AlIn2N3 (P-3m1), under 8 GPa / GLLB-SC / conduction-band effective mass 0.17 m_0
AlAuCl4 (C2/m) / PBEsol+D3 / volume per atom 21 A^3/atom
Pb3SSe2 (C2/m) / HSEsol / calculated electronic band gap 0.7 eV
BiRu2LaO6 (R32) / HSE06 hybrid DFT / calculated electronic band gap 0.0 eV
AgY2Ge2 (P4/mbm), +1% biaxial strain in the (100) plane / r2SCAN meta-GGA (remark: doubtful: the average over energy may be far from the value at the Fermi level itself, and can even change the other way) / density of states within about 0.2 eV of the Fermi energy 0.461 states/eV per atom
Al3CoTaTi (Amm2) / GGA-PBEsol / density of states within about 0.2 eV of the Fermi energy 0.738 states/eV per atom / near-EF spin polarization -16.86 % / largest local spin magnetic moment μ_spin 0.606 μB
zinc-blende BP, (001) in-plane biaxial strain of +1.6% / PW91 / strain energy per atom 6.382 meV/atom / avg. in-plane stress (+ = tension) 5.794 GPa
Ni2BaB2O6 (I4/mcm) / PBE+U / volume per atom 14 A^3/atom
hexagonal diamond Si (P63/mmc), +1% uniaxial strain along [1-100] / GGA-PBEsol / volume per atom 20 A^3/atom [experimental value: unstrained Si (Fd-3m): volume = 20.02 Å³/atom (300 K, diffraction)]
ZnMgGeSb2 (P-6m2) / PET-MAD-S 1.6 (machine-learned potential) / bulk modulus B0 39 GPa
In2Sb2SeTe5 (Cm) / DFT-LDA / density of states within about 0.2 eV of the Fermi energy 0.256 states/eV per atom
BaPbHf2O6 (P4/mmm), -1.6% biaxial strain in the (001) plane / r2SCAN meta-GGA / volume per atom 14 A^3/atom
GeSe, 2D slab, in-plane uniaxial ε = +1.6%, ⊥ shortest lattice translation / HSE06@PBE / calculated min. direct gap 3.121 eV
rock-salt LiBr (Fm-3m) / GGA-PBEsol / polycrystalline shear modulus in the Voigt-Reuss-Hill approximation 19.14 GPa / polycrystalline Young's modulus (Hill) 47.07 GPa / c11 53.04 GPa / c12 17.01 GPa / c44 19.93 GPa [experimental value: shear modulus = 14.7 GPa (rock salt, 300 K, Hill average of single-crystal elastic constants, ultrasonic pulse), Young's modulus = 37.67 GPa (NaCl structure, polycrystal, 298 K, Voigt-Reuss-Hill average of single-crystal constants, from single-crystal elastic constants), C11 = 39.4 GPa (300 K), C12 = 18.8 GPa (rock salt, single crystal), C44 = 18.85 GPa (NaCl type, single crystal, 300 K, adiabatic)]
KCd4P3 (R-3m), -3% biaxial strain in the (0001) plane / PBEsol+D3(BJ) / volume per atom 22 A^3/atom [experimental value: unstrained KCd4P3 (R-3m): volume = 24.20 Å³/atom (200 K, diffraction)]
Au2Mn (I4/mmm), (001) in-plane biaxial strain of +1.5% / MACE-MPA-0 (machine-learned potential) / volume per atom 18 A^3/atom